Calculated properties

We ran PET-OMat-S (machine-learned potential) on MoPt2Si3 in Pmc21 and found that its volume is 15.0 A^3/atom. Experiment gives it a volume of 14.57 Å³/atom (293 K, diffraction).
We ran optB88-vdW on ZrSiC2 in P3m1 (remark: doubtful: it includes the strain energy of another functional's geometry) and found that its formation enthalpy is -0.16 eV/atom.
We ran HSE06@PBE on BiOF in Fddd and found that its theoretical smallest valence-to-conduction band gap at the same k-point is 4.392 eV. Experimentally, BiOF (P4/nmm) has a band gap of 3.6 eV (direct).
When Ni4GeSi3 in R3 (-1% biaxial strain in the (0001) plane) is calculated with AM05, the density of states within about 0.2 eV of the Fermi energy is 0.374 states/eV per atom.
When a 2D slab of CdSnS3 is calculated with PBEsol, the theoretical band-gap energy is 0.00 eV.
We ran r²SCAN on tantalum dioxide in I41/amd and found that its volumetric mass density is 9.997 g/cm3, its mean NN distance is 2.008 Å, its a-axis lattice constant is 4.016 Å, its lattice constant c is 8.773 Å and its ⟨d_NN⟩ (Ta site, 6-fold coordination) is 2.056 Å. When TaO2 (phase not stated) is measured, the density is 10 g/cm³ (tetragonal).
We ran PET-OMAD-S (machine-learned potential) on HfV4Si3 in I4/mcm and found that its formation enthalpy is -0.49 eV/atom.
We ran r²SCAN on Ru3Ir in Pmm2 (+0.75% biaxial strain in the (010) plane) and found that its volume is 13.9 A^3/atom.
When Li4CaCdGe2 in R-3m is calculated with revPBE, the density of states within about 0.2 eV of the Fermi energy is 0.235 states/eV per atom.
When PZT 50/50 in P4/mmm is calculated with LDA (VWN), the theoretical smallest valence-to-conduction band gap at the same k-point is 2.192 eV.
When WMoS4 in Pm is calculated with optB88-vdW, the formation enthalpy is -0.85 eV/atom.
We ran PBE on NdSn2Pb in P4/mmm and found that its volume is 28.1 A^3/atom.
When HgCuTa2O6 in R32 is calculated with MACE-MPA-0 (machine-learned potential) (remark: without LO-TO splitting), the highest optical phonon frequency at Γ is 811 cm^-1.
When LaTiAl4 in P6/mmm is calculated with PW91, the density of states within about 0.2 eV of the Fermi energy is 0.611 states/eV per atom.
We ran PET-OMat-S (machine-learned potential) on FeRhAl2 in Fm-3m and found that its polycrystalline longitudinal sound velocity is 6.822 km s⁻¹, its v_t (polycrystal) is 3.837 km s⁻¹ and its elastic-constant Debye temperature T_D is 545.6 K.
When WO3 in Pm-3m (-1% biaxial strain in the (001) plane) is calculated with PBEsol (remark: doubtful), the effective mass of electrons is 0.23 m_0. As measured, unstrained WO3 (P21/c) has an electron mass of 0.9 m_e (298 K, approximate value).
We ran PBE on HfSi3O8 in C2/m and found that its effective mass of electrons is 0.86 m_0.
We ran r²SCAN on scandium aluminate in R-3 and found that its Voigt–Reuss–Hill shear modulus is 106.5 GPa, its Hill Young's modulus E_H is 274.6 GPa, its single-crystal elastic constant C11 is 384.7 GPa, its single-crystal elastic constant C12 is 174.0 GPa and its single-crystal elastic constant C13 is 123.7 GPa. When ScAlO3 (perovskite, Pnma) is measured, the shear modulus is 140 GPa (isotropic aggregate).
When TiPt2Al3 in P-3m1 is calculated with PBEsol, the density of states within about 0.2 eV of the Fermi energy is 0.754 states/eV per atom.
When HfZr3N4 in Cmmm (-1.6% (010) biaxial strain) is calculated with PBE, the volume is 11.7 A^3/atom.
When Ir4CoCu4Al7 in Cmm2 (-2.25% (100) biaxial strain) is calculated with LDA, the magnetization M is 0.11 μB per atom.
When Li2SbNbO6 in R-3 (-1% uniaxial strain along [11-20]) is calculated with PET-OMat-S (machine-learned potential), the volume is 10.8 A^3/atom.
We ran r²SCAN on a 2D slab of MoReSe4 (constrained to the MoReS4 lattice) and found that its work function is 4.36 eV.
When TiPtAl2 in Fm-3m is calculated with PBE, the magnetization M is 0.53 μB per atom.
We ran revPBE on BiPb2NbO6 in P4/mmm and found that its theoretical band-gap energy is 0.00 eV.
When SnZnTe2 in R-3m (pressure: 4 GPa) is calculated with PBEsol, the a-axis lattice constant is 4.096 Å, the lattice constant c is 20.37 Å, the volumetric mass density is 7.391 g/cm3, the mean NN distance is 2.860 Å, the shortest bond length from Te to its first coordination sphere is 2.805 Å and the maximum distance from Te to its first-shell neighbors is 3.026 Å.
We ran r²SCAN on ThGa2 in I41/amd (+1.6% (001) biaxial strain) and found that its strain perpendicular to the (001) plane is -0.835 %.
When HfMoCN in P3m1 is calculated with PET-OMAD-S (machine-learned potential), the formation enthalpy is -0.85 eV/atom.
We ran rigid-ion Morse (force field) on Ba4Zr3SnO12 in P4/mmm (-2% (001) biaxial strain) and found that its minimum optical phonon frequency ω_min at the Γ point (imaginary modes negative) is 66.27 cm^-1.
We ran HSE06 on In2PBr in P-6m2 (constrained to the In2PCl lattice) and found that its theoretical smallest valence-to-conduction band gap at the same k-point is 0.965 eV.
When Pb2TiTaO6 in P4/mmm (uniaxial strain ∥ [110]: -0.8%) is calculated with SCAN, the theoretical band-gap energy is 0.00 eV.
When CuAu-type NiPt is calculated with LDA, the volume is 12.5 A^3/atom.